Computed values

[GGA-PBE] ordered Cd0.2Mg0.8O in Cm (remark: doubtful: it includes the strain energy of another functional's geometry): formation energy = -2.28 eV per atom
[GFN1-xTB (tight binding)] TiPt2S2Se4, free-standing 2D crystal, uniaxial strain εxx = +2%, x ∥ shortest lattice vector: directionally averaged hole effective mass (harmonic mean) = 1.010 m_e, E_strain = 1.869 meV/atom, in-plane uniaxial stress (+ tensile, − compressive) = 0.827 N/m
[SevenNet-0+D3(BJ) (machine-learned potential)] 8H-zinc sulfide in P63mc, at p = 8 GPa: V/N = 17.9 Å3/atom [experiment: ZnS (8-layer polytype, P63mc) at ambient pressure: volume = 19.71 Å³/atom (diffraction)]
[MACE-MPA-0 (machine-learned potential)] Fe8Co7Ni in P4/mmm, at p = 9 GPa: V/N = 11.2 Å3/atom
[GGA-PBE] indium antimonate (InSbO4) in P-4m2 (remark: doubtful): density of states within about 0.2 eV of the Fermi energy = 0.025 states/eV per atom
[r²SCAN] ordered GaP0.25As0.5Sb0.25 in P3m1: shear modulus (VRH average) = 42.98 GPa, VRH-averaged elastic modulus E = 106.5 GPa, C11 = 129.3 GPa, C12 = 43.81 GPa, C13 = 27.24 GPa, C33 = 156.1 GPa
[GGA-PBE] Ru4IrNi3 in Fmm2, under biaxial strain of -1% in the (010) plane: density of states within about 0.2 eV of the Fermi energy = 1.309 states/eV per atom
[GGA-PBE] Fe2PtPd3Ni2 in Amm2: magnetic moment = 1.13 μ_B/atom
[MS2] VFeSb in F-43m, on the lattice of NbFeSb (remark: doubtful): magnetic moment = 0.00 μ_B/atom
[WC] L10 iron palladium, magnetic ordering: ferromagnetic: magnetic moment = 1.61 μ_B/atom [experiment: FePd (alloy, Fm-3m): saturation moment per atom = 1.685 μB (magnetic induction)]
[GGA-PBEsol] Ga2AlAs3 in P3m1: unit cell dimension a = 3.996 Å, c-axis lattice parameter = 19.75 Å, mass per unit volume = 4.757 g/cm3, mean nearest-neighbour distance = 2.451 Å, shortest bond length from As to its first coordination sphere = 2.450 Å, distance from arsenic to the furthest atom in its first coordination sphere = 2.470 Å
[GGA-PBE] PbFe2SnO6 in R3, applied [1-100]–[11-20] shear of +2.25%: magnetic moment = 0.00 μ_B/atom
[PET-MAD-S 1.6 (machine-learned potential)] MoSiC2 in P3m1: formation energy = 0.14 eV per atom
[PET-OMat-S (machine-learned potential)] Cs2AuCoF6 in Fm-3m (remark: without LO-TO splitting): top zone-centre optical mode = 329 cm^-1
[GGA-PBE] Ca2Zn2S3Se in P3m1: formation energy = -1.25 eV per atom
[PET-OMat-S+D3(BJ) (machine-learned potential)] tin diselenide (SnSe2), free-standing 2D crystal: formation energy = -0.29 eV per atom
[PBE+D3(BJ)] HfSeS in P-3m1, under biaxial strain of +1.5% in the (0001) plane: effective mass of electrons = 0.55 m_e
[GGA-PBE] alumina (Al2O3) in R-3: wavenumber of the lowest-lying optical phonon at the Brillouin zone centre (negative if imaginary) = 266.4 cm^-1, relative permittivity εr (electronic contribution, averaged over directions) = 3.151, directionally averaged long-wavelength refractive index = 1.775, ne − no = -0.043 [experiment: Al2O3 (R-3c): electronic permittivity = 3.1 (single crystal, 300 K); Al2O3 (corundum): refractive index = 1.768 (white sapphire); Al2O3 (corundum, R-3c): size of the birefringence = 0.008 (ruby and sapphire varieties)]
[revPBE] tetragonal perovskite barium titanate, under biaxial strain of -3% in the (100) plane: directionally averaged hole effective mass (harmonic mean) = 1.125 m_e
[MEAM (force field)] Ti2Pd3 in Cmcm, +3.6% shear strain between [010] and [001]: E_strain = -0.080 meV/atom, tangential stress = -0.093 GPa
[revPBE+D3] PbCd2ZnSe4 in P3m1, at p = 1.5 GPa: calculated min. direct gap = 1.252 eV
[GGA-PBEsol] Ca3Ag3As2P in P-6: mass per unit volume = 5.720 g/cm3, mean nearest-neighbour distance = 2.755 Å
[LAK] RuNiCu3 in I4mm, -0.8% biaxial strain in the (110) plane: density of states within about 0.2 eV of the Fermi energy = 0.916 states/eV per atom
[EAM (force field)] FeCoPd in P3m1, +2% strain along [0001], no Poisson relaxation: E_strain = 4.200 meV/atom, uniaxial stress (+ tensile, − compressive) = 5.223 GPa